First-principles data

* Zn2SnGeO6 [No. 12], -1% [001] uniaxial strain: DFT-r2SCAN average volume per atom 11.3 Å3/atom
* TiSiC2 [P3m1]: DFT-PBE (remark: doubtful) CBM effective mass 0.30 m_0
* SnGe3Se3Te [Pm], -1.5% biaxial strain in the (001) plane: DFT (LDA) (remark: doubtful: the gap is so narrow that the bands may be crossed or inverted) computed minimum direct band gap 0.380 eV
* TiSn2SSe5 [No. 156], +1.5% [11-20] uniaxial strain: PET-OMat-S+D3(BJ) (machine-learned potential) average volume per atom 23.8 Å3/atom
* MoCr3 [No. 65], +1% [010] uniaxial strain: SevenNet-l3i5 (machine-learned potential) strain-induced change in total energy 0.674 meV per atom, uniaxial tensile stress (negative in compression) 1.738 GPa
* MgAg2In [Fm-3m], -4.5% uniaxial strain along [111], other dimensions held: PBE+D3 (remark: doubtful: the k-mesh, or the interpolation on it, may be too coarse) N(E) within ~0.2 eV of EF 0.202 states/eV per atom, mean Fermi speed 14.15 10⁵ m/s
* TaNbMoC3 [No. 44]: PET-OMat-S (machine-learned potential) (remark: without LO-TO splitting) highest-frequency Γ mode without LO–TO splitting 655 cm⁻¹
* Na2ZnS2 [No. 14]: SevenNet-l3i5 (machine-learned potential) enthalpy of formation -1.00 eV/atom
* InGa2ScN4 [No. 156]: DFT-PBEsol computed minimum direct band gap 0.991 eV
* ScBa2TaO6 [No. 25]: DFT-PBE enthalpy of formation -3.16 eV/atom
* Al2PAs [No. 156], -1% (0001) biaxial strain: DFT (LDA) static dielectric constant κ 10.9
* SnSiO4 [P-3m1]: DFT-PBE ρ 2.613 g/cc, mean nearest-neighbour distance 1.741 Å, unit cell dimension a 5.579 Å, length of lattice vector c 9.939 Å, mean Sn-site bond distance (CN = 4) 1.889 Å
* Pt5Ni3Ge2Si6 [Pm], +1.5% uniaxial strain along [100]: vdW-DF N(E) within ~0.4 eV of EF 0.305 states/eV per atom
* Heusler LiAg2In: PET-OMat-S (machine-learned potential) average volume per atom 18.4 Å3/atom; vs expt.: volume 17.72 Å³/atom (diffraction)
* CuPt-ordered GaAlAs2 [R3m], -3% uniaxial strain along [0001]: DFT-PBE unit cell dimension a 4.093 Å, length of lattice vector c 19.32 Å, ρ 4.382 g/cc, mean nearest-neighbour distance 2.454 Å, minimum distance from As to its nearest neighbors 2.444 Å, maximum distance from As to its first-shell neighbors 2.490 Å
* PbMn5SeTe5 [No. 156]: MACE-MPA-0 (machine-learned potential) enthalpy of formation -0.19 eV/atom